Computed values

CdGe2Se (Pmm2) by DFT-HSE06 -> theoretical min. direct gap 0.45 eV, theoretical density 5.40 g cm⁻³
SrBi$_{2}$Se$_{4}$ (R$\bar{3}$m) by DFT-HSE06 -> theoretical min. direct gap 1.21 eV
SmGaS$_{3}$ (Pnma) by DFT-r2SCAN (remark: 4f levels left out) -> theoretical min. direct gap 1.80 eV
BaY6Si3B6O24F2 (P3m1) by DFT-HSE06 -> theoretical min. direct gap 7.08 eV
ReIrSi3 (Pbcn) by DFT-HSE06 -> theoretical min. direct gap 1.10 eV
Si2OS3 (P2/c) by DFT-HSE06 -> theoretical min. direct gap 4.78 eV
Li2Ti3Pd2AuAl3 (Imm2) by B3LYP -> theoretical min. direct gap 1.42 eV, theoretical electronic band gap E$_{g}$ with SOC included 1.43 eV, theoretical density 6.19 g cm⁻³, energy relative to the most stable decomposition products 9 meV/atom
Sn$_{3}$Te$_{2}$Se (Pnma) by DFT-HSE06 -> theoretical min. direct gap 0.85 eV
AgCuInGaTe4 (I-4) by DFT-HSE06 -> theoretical min. direct gap 1.11 eV
MgNb6O16 (P1) by DFT-HSE06 -> theoretical min. direct gap 3.79 eV
Li$_{2}$O (Fm$\bar{3}$m) by DFT-HSE06 -> theoretical min. direct gap 7.16 eV
K$_{5}$CaGeO$_{4}$(PO$_{4}$) (P2$_{1}$) by DFT-HSE06 -> theoretical min. direct gap 5.04 eV, theoretical density 2.87 g cm⁻³, energy relative to the most stable decomposition products 49 meV/atom
Ba$_{3}$SiO (P6$_{3}$/m) by HSEsol -> theoretical min. direct gap 1.05 eV, theoretical electronic band gap E$_{g}$ with SOC included 1.02 eV, theoretical density 5.11 g cm⁻³, energy relative to the most stable decomposition products 34 meV/atom; vs expt.: Ba3SiO (orthorhombic inverse perovskite, Pnma): band gap 0.62 eV (ceramic, 300 K, diffuse reflectance)
Rb7Th2PSe10 (Cm) by DFT-HSE06 -> theoretical min. direct gap 2.58 eV, theoretical electronic band gap E$_{g}$ with SOC included 2.56 eV
Zn$_{2}$SbI (I$\bar{4}$2d) by HSE06+D3 -> theoretical min. direct gap 2.18 eV, theoretical electronic band gap E$_{g}$ with SOC included 1.91 eV, theoretical density 5.31 g cm⁻³, energy relative to the most stable decomposition products 72 meV/atom
HfBr$_{2}$ (P6$_{3}$/mmc) by HSE06+D3 -> theoretical min. direct gap 1.97 eV, theoretical density 8.14 g cm⁻³, energy relative to the most stable decomposition products 12 meV/atom
Hf$_{3}$TiO$_{2}$N$_{4}$ (Ibca) by DFT-HSE06 -> theoretical min. direct gap 2.76 eV, theoretical electronic band gap E$_{g}$ with SOC included 2.66 eV, theoretical density 9.23 g cm⁻³, energy relative to the most stable decomposition products 98 meV/atom
BeTeO$_{4}$ (I$\bar{4}$) by DFT-HSE06 -> theoretical min. direct gap 5.19 eV, theoretical density 3.61 g cm⁻³
Ra$_{2}$TiSnO$_{6}$ (Fm$\bar{3}$m) by DFT-HSE06 -> theoretical min. direct gap 4.29 eV, theoretical density 8.63 g cm⁻³, energy relative to the most stable decomposition products 12 meV/atom
MgAlNOF$_{6}$ (Ima2) by DFT-HSE06 -> theoretical min. direct gap 4.43 eV
CdAu$_{2}$SiS$_{4}$ (I$\bar{4}$2d) by r2SCANh -> theoretical min. direct gap 3.63 eV, theoretical electronic band gap E$_{g}$ with SOC included 3.31 eV, theoretical density 5.05 g cm⁻³, energy relative to the most stable decomposition products 99 meV/atom
Rb$_{3}$KAu$_{3}$Br (R$\bar{3}$m) by DFT-r2SCAN -> theoretical min. direct gap 1.52 eV
CsRbSiO$_{3}$ (C2/m) by PBE0 -> theoretical min. direct gap 6.24 eV, theoretical density 4.00 g cm⁻³, energy relative to the most stable decomposition products 34 meV/atom
BePtS$_{2}$ (P$\bar{4}$m2) by DFT-HSE06 -> theoretical min. direct gap 2.30 eV